Simulation summary

- aluminum nitride, (10-10) surface plane, 16.2 Å film: HSE06@PBE ionisation energy 6.56 eV [lab value: AlN (P63mc): ionisation energy 9.5 eV (air-exposed epitaxial film, unchanged after sputter and anneal, synchrotron ARUPS)]
- TiGeSi (space group Fdd2), (110) surface plane, 6.4 Å film: PBEsol vacuum work function 4.29 eV
- HfNbO4 (space group I41/a), (001) surface, 7.8 Å film: PBE density of states N(E) averaged over approximately E_F ± 0.2 eV 0.858 states/eV per atom
- HfNbCN (space group R3m), (11-20) surface plane, 7.9 Å film: rev-vdW-DF2 vacuum work function 3.80 eV
- ScBiAlGaO₆ (space group R3): rSCAN calculated band gap 3.39 eV
- 2H-tantalum disulfide, two-dimensional structure, 5 layers: PBE+D3(BJ) cleavage energy 0.56 J/m^2
- Zr₃Ta₂C₅ (space group R-3m), (100) surface plane, 8.4 Å film: PBE mean NN distance 2.142 Å, slab thickness d between the centres of the outermost atoms 7.568 Å, shortest interatomic distance d_min 2.014 Å
- ordered In₀.₂₅Ga₀.₇₅S (space group P3m1), substitutional Zn on the In site (ZnIn), 1 in 4: SevenNet-l3i5 (machine-learned potential) (remark: doubtful: it includes the strain energy of another functional's geometry) ΔE_sub 0.48 eV
- SrTiO₂Se (space group P4mm), neutral Ti antisite on the Sr site (TiSr), 30-atom cell: PBEsol (remark: doubtful: the moment doesn't fit the electron count, so bands are partly filled on this k-mesh) total spin moment per cell 1.038 Bohr magnetons, largest on-site spin moment 0.297 Bohr magnetons
- cubic zirconium nitride: PBE density of states N(E) averaged over approximately E_F ± 0.4 eV 0.339 states/eV per atom, polycrystalline shear modulus in the Voigt-Reuss-Hill approximation 148.7 GPa, Young's modulus E in the Hill approximation 372.5 GPa, elastic modulus C11 526.0 GPa, elastic modulus C12 113.0 GPa, elastic modulus C44 119.1 GPa [lab value: shear modulus 153 GPa (rock salt, average shear modulus), Young's modulus 510 GPa (fcc), C11 471 GPa (rock salt), C12 88 GPa (rock salt), C44 138 GPa (295 K, neutron scattering)]
- Ga5AlSb6 (space group Pm): SevenNet-0 (machine-learned potential) heat of formation -0.15 eV per atom
- ordered Cd₀.₅Mg₀.₅Te (space group P3m1): PBE lattice constant a 4.647 Å, lattice parameter c 7.584 Å, mass per unit volume 4.588 g/cm^3, mean NN distance 2.836 Å, shortest interatomic distance d_min 2.825 Å
- spinel zinc chromite, neutral Zn vacancy (VZn), 28-atom cell: PBE0 (remark: not the ground state) calculated widest band gap in the vicinity of the Fermi level 2.961 eV, total spin moment per cell 22 Bohr magnetons, largest on-site spin moment 2.799 Bohr magnetons
- In2Ga3As3Sb2 (space group P1), Ge substituting for Sb (next to 1 Ga and 3 In), 1 in 6: HSE06 calculated energy separation between the highest filled and lowest empty states 0.000 eV
- ordered Ga₀.₆Al₀.₄P₀.₂Sb₀.₆As₀.₂ (space group Cm): PBE mass per unit volume 4.573 g/cm^3, mean NN distance 2.516 Å, lattice constant a 21.93 Å, b lattice parameter 4.229 Å, lattice parameter c 5.976 Å, conventional-cell β 105.8 deg
- hcp titanium, (0001) surface plane, 4.6 Å film: LDA (remark: doubtful: it includes the strain energy of another functional's geometry) E_surf 2.02 J/m^2 [lab value: Ti (P63/mmc): mean surface energy 1.7 J/m²]